Simulation summary

With PBE, we obtain for fluorite-type PtGa2 [Fm-3m] a volume of 18 Å³/atom. Experimentally, it has a volume of 17.21 Å³/atom (diffraction).
With WC, we obtain for Sc5InN6 [P2/m] (+0.8% biaxial strain in the (001) plane) an electron effective mass of 0.25 m_e.
With PBEsol, we obtain for In3NPAs [Imm2] ([010], [001] shear strain component = +2.25%) a mean distance to the nearest neighbour of 2.396 Å, a shortest distance from As to its first shell of neighbours of 2.571 Å and a longest distance from As to its first shell of neighbours of 2.586 Å.
With PBEsol, we obtain for GeSi2C2 [R3m] (+1.6% biaxial strain in the (0001) plane) a density of states within about 0.2 eV of the Fermi level of 0.120 states/eV per atom, an energy relative to the unstrained cell of 5.763 meV/atom and a mean in-plane stress, positive in tension of 4.822 GPa.